formula & symmetry & case & measured & theory & volume [Å³/atom] \\
\hline
CaZrGe$_{2}$Si$_{2}$ & Imm2 & - & - & PET-OMAD-S (machine-learned potential) & 20 \\
A15 trivanadium silicide & Pm-3n & - & volume 13.03 Å³/atom (diffraction) & r²SCAN & 13 \\
scandium orthoaluminate & R3c & - & ScAlO3 (Pnma): volume 9.30 Å³/atom (293 K, diffraction) & vdW-DF-C09 & 10 \\
niobium monophosphide & I4$_{1}$md & - & - & LDA & 15 \\
ZnCNi$_{3}$ & Pm-3m & under biaxial strain of +2% in the (001) plane & - & LDA & 10 \\
ferberite (FeWO4) & P2/c & -2% uniaxial strain along [001] & unstrained FeWO4 (P2/c): volume 11.13 Å³/atom (diffraction) & PET-OMat-S (machine-learned potential) & 12 \\
RuAl & P213 & - & RuAl (Pm-3m): volume 13.39 Å³/atom (diffraction) & PET-MAD-S 1.6 (machine-learned potential) & 14 \\
ZrNiGe2Si2 & C2 & - & - & PBE & 16 \\
Pb$_{2}$SeTe & P-4m2 & - & - & PBEsol & 43 \\
Ga3Al2P5 & R3m & - & - & MACE-MPA-0+D3(BJ) (machine-learned potential) & 20 \\
orthorhombic lanthanum orthotantalate & - & - & volume 13.63 Å³/atom (diffraction) & PBE & 14 \\
lead zirconate titanate 50/50 & P4mm & - & - & revTPSS & 14 \\